Calculated properties

* Ag2VCl5Br (space group I4mm): PBEsol net magnetic moment μ 0.1 Bohr magnetons per atom
* Pd6NiBi (space group P4/mmm): PBEsol net magnetic moment μ 0.2 Bohr magnetons per atom
* BaRuGeO6 (space group P312): rSCAN net magnetic moment μ 0.2 Bohr magnetons per atom
* CoFeAl (space group I4mm): LDA net magnetic moment μ 1.0 Bohr magnetons per atom
* CaMnAu2 (space group Fm-3m): TM net magnetic moment μ 1.1 Bohr magnetons per atom
* CuCo5 (space group Cmmm), +2.25% biaxial strain in the (100) plane, other dimensions held: PBEsol net magnetic moment μ 1.4 Bohr magnetons per atom
* MnPdSb4 (space group P2/m), spins up-down-up-down: HSE06 net magnetic moment μ 0.0 Bohr magnetons per atom
* HNiOCl (space group Cm), spins parallel: PBEsol net magnetic moment μ 0.5 Bohr magnetons per atom
* Mn4NiIr3 (space group I4/mmm): HSE06 net magnetic moment μ 2.2 Bohr magnetons per atom
* FeIrPt6 (space group I4/mmm): rMS-RPBEl net magnetic moment μ 0.6 Bohr magnetons per atom
* CrRh4 (space group I4/m): PBEsol+SOC net magnetic moment μ 0.3 Bohr magnetons per atom
* Fe4CoRh (space group F-43m): PBEsol+SOC net magnetic moment μ 1.8 Bohr magnetons per atom
* MnSe (space group P-3m1), +1% biaxial strain in the (0001) plane: r2SCAN net magnetic moment μ 0.0 Bohr magnetons per atom
* OsReO6, sheet, +1.6% biaxial strain in its plane: r2SCAN net magnetic moment μ 0.2 Bohr magnetons per atom
* LaNd2SnO (space group P4/mmm), +1% biaxial strain in the (001) plane: HISS (remark: doubtful: the cells may be in different spin or electronic states, so their differences needn't come from the stated change) net magnetic moment μ 1.4 Bohr magnetons per atom
* CeHI2 (space group P63/mmc): r2SCAN+D3(BJ) net magnetic moment μ 0.2 Bohr magnetons per atom
* CoRhNiAg (space group Cmm2), on the lattice of RuRhNiAg: HSE12s net magnetic moment μ 1.1 Bohr magnetons per atom
* CrNi2Rh (space group P4/mmm): r2SCAN (remark: doubtful) net magnetic moment μ 0.3 Bohr magnetons per atom
* LaCrCl2F4 (space group I4/mmm), -1% biaxial strain in the (001) plane: SOGGA11 net magnetic moment μ 0.4 Bohr magnetons per atom
* CuSeO3 (space group P21/m): HSE06 net magnetic moment μ 0.2 Bohr magnetons per atom [experiment: CuSeO3 (Pnma): saturation moment per atom 0.16 μB (powder, SQUID magnetometry in 1 T)]
* FeAg3C6N6 (space group P-31m): PBEsol net magnetic moment μ 0.1 Bohr magnetons per atom
* Au4MnTe4 (space group I-42m): AM05 net magnetic moment μ 0.4 Bohr magnetons per atom
* MnFeGe2 (space group P4/mmm), -0.75% biaxial strain in the (100) plane: r2SCAN (remark: doubtful: this method may have relaxed the cell to another structure than the given one) net magnetic moment μ 1.2 Bohr magnetons per atom
* Co2NiAg3 (space group P3m1), +2% biaxial strain in the (0001) plane: PBEsol net magnetic moment μ 0.7 Bohr magnetons per atom